Simulation summary

formula & symmetry & method & remark & electronic thermal conductivity LσT at room temperature (Wiedemann–Franz) [W/(m K)] & B/G & v$_{l}$ [km/s] & sound velocity v$_{T}$ (shear mode) [km/s] & average elastic wave velocity v$_{m}$ [km/s] & T$_{Debye}$ [K] & minimum lattice thermal conductivity [W/(m K)] & expt. \\
\hline
intermetallic Cu$_{7}$Ag & P4/mmm & DFT (r2SCAN) & metallic, and in good metals electrons carry most of the heat & 340 & 3.18 & 4.79 & 2.25 & 2.54 & 328 & 0.97 & - \\
ordered TiGa$_{0.2}$Al$_{0.8}$ & P4/mmm & DFT (r2SCAN) & metallic, and in good metals electrons carry most of the heat & 42 & 1.55 & 7.26 & 4.28 & 4.74 & 561 & 1.4 & - \\
intermetallic WMoRuRh & Pmmm & DFT (r2SCAN) & metallic, and in good metals electrons carry most of the heat & 73 & 2.13 & 6.03 & 3.24 & 3.61 & 440 & 1.2 & - \\
intermetallic HfV$_{2}$Ga$_{4}$ & I4/mmm & DFT (r2SCAN) & metallic, and in good metals electrons carry most of the heat & 18 & 1.37 & 5.43 & 3.30 & 3.65 & 437 & 1.1 & Debye temperature 419 K (calorimetric, low-temperature heat capacity) \\
scandium magnesium oxide Sc$_{6}$Mg$_{2}$O & Fm$\bar{3}$m & DFT (r2SCAN) & metallic, and in good metals electrons carry most of the heat & 11 & 1.49 & 6.47 & 3.85 & 4.26 & 461 & 1.0 & - \\
Y4CN & Imma & DFT (r2SCAN) & metallic, and in good metals electrons carry most of the heat & 14 & 1.72 & 5.39 & 3.08 & 3.43 & 365 & 0.82 & - \\
calcium platinum zinc silicide Ca$_{2}$Pt$_{3}$ZnSi$_{4}$ & P$\bar{4}$m2 & DFT (r2SCAN) & metallic, and in good metals electrons carry most of the heat & 30 & 2.87 & 4.79 & 2.34 & 2.63 & 302 & 0.78 & - \\
ordered Hf$_{1.5}$Zr$_{0.5}$SnC & P3m1 & DFT (r2SCAN) & metallic, and in good metals electrons carry most of the heat & 43 & 1.58 & 5.04 & 2.95 & 3.27 & 375 & 0.90 & - \\